Simulation summary

compound	symmetry	case	expt.	functional	volume [Å³/atom]
Hf$_2$WMoN$_4$	#12	at 4.5 GPa	-	DFT-PBEsol	11
GeSb2S4	I-4m2	at 3 GPa	-	PET-OMAD-S (machine-learned potential)	21
TiCo$_2$Al	#123	-	-	DFT-PBE	12
2H-silicon carbide	#186	-	volume = 10.34 Å³/atom (diffraction)	DFT-PBE	11